Computed values

1T-TiSe2 (space group P-3m1) by r²SCAN+D3(BJ) → unit-cell edge length a 3.537 Å, unit-cell edge length c 6.047 Å [experiment: a = 3.537, c = 6.007 Å (1T, powder)]
Pd2TlSe3 (space group P-3m1), Cu substituting for Pd (6-fold site), 1 in 12 by r2SCAN meta-GGA → unit-cell edge length a 7.418 Å, unit-cell edge length c 5.819 Å, mean dopant–neighbour distance over the 6 closest atoms 2.507 Å, relative change in mean atomic volume -2.492 %
zinc-blende aluminium nitride, Ru at the Al position (Ru_Al), with 3.7% ruthenium by DFT (PBEsol) → unit-cell edge length a 4.389 Å, mean dopant–neighbour distance over the 4 closest atoms 2.003 Å, relative change in mean atomic volume 0.755 %
NaLiTe (space group Pnma), Se substituting for Te, 1 in 8 by DFT (PBEsol) → unit-cell edge length a 7.574 Å, unit-cell edge length b 4.521 Å, unit-cell edge length c 8.208 Å, mean dopant–neighbour distance over the 9 closest atoms 2.932 Å, relative change in mean atomic volume -2.425 %
NbTi3Zr2N6 (space group #156) by r2SCAN meta-GGA → unit-cell edge length a 3.096 Å, unit-cell edge length c 15.24 Å
Au3Y (space group #59), Ga at the Au position (Ga_Au) (site 1 of 2), 1 out of 24 by r2SCAN meta-GGA → unit-cell edge length a 4.980 Å, unit-cell edge length b 6.252 Å, unit-cell edge length c 5.097 Å, mean dopant–neighbour distance over the 12 closest atoms 3.064 Å, relative change in mean atomic volume 0.014 %
Nb2AsP (space group #5), Hf at the Nb position (Hf_Nb) (site 5 of 5), 1 out of 16 by r2SCAN meta-GGA → unit-cell edge length a 10.77 Å, unit-cell edge length b 11.67 Å, unit-cell edge length c 4.818 Å, mean dopant–neighbour distance over the 6 closest atoms 2.624 Å, relative change in mean atomic volume 0.833 %
RbCuFCl2 (space group I4/mcm) by r2SCAN meta-GGA → unit-cell edge length a 7.439 Å, unit-cell edge length c 7.795 Å
chalcopyrite copper indium ditelluride, Lu at the In position (Lu_In), 1 out of 8 by r2SCAN meta-GGA (remark: doubtful: the k-mesh, or the interpolation on it, may be too coarse) → unit-cell edge length a 6.275 Å, unit-cell edge length c 12.44 Å
NbPd14Zn (space group P4/mmm) by r2SCAN meta-GGA → unit-cell edge length a 5.557 Å, unit-cell edge length c 7.741 Å
FeIrO4 (space group I41md), Ga substituting for Fe, 1 in 4 by r2SCAN meta-GGA → unit-cell edge length a 6.284 Å, unit-cell edge length c 6.081 Å, mean dopant–neighbour distance over the 6 closest atoms 1.953 Å
InNaGe2O6 (space group #15), S at the O position (S_O) (2-fold site), 1 out of 24 by HSE06 hybrid DFT → unit-cell edge length a 10.38 Å, unit-cell edge length b 9.214 Å, unit-cell edge length c 5.725 Å, mean dopant–neighbour distance over the 2 closest atoms 2.182 Å, relative change in mean atomic volume 2.357 %
stannite copper cadmium germanium selenide (space group #121) by r2SCAN meta-GGA → unit-cell edge length a 5.777 Å, unit-cell edge length c 11.07 Å [experiment: a = 5.748, c = 11.053 Å (tetragonal stannite, diffraction)]
TaMo7 (space group P4/mmm) by r2SCAN meta-GGA → unit-cell edge length a 4.475 Å, unit-cell edge length c 6.348 Å
MoWSSe3 (space group #25) by r²SCAN+rVV10 → unit-cell edge length a 3.271 Å, unit-cell edge length b 12.98 Å, unit-cell edge length c 5.663 Å
Sr2Cs2PAs (space group #99) by r2SCAN meta-GGA → unit-cell edge length a 5.423 Å, unit-cell edge length c 8.219 Å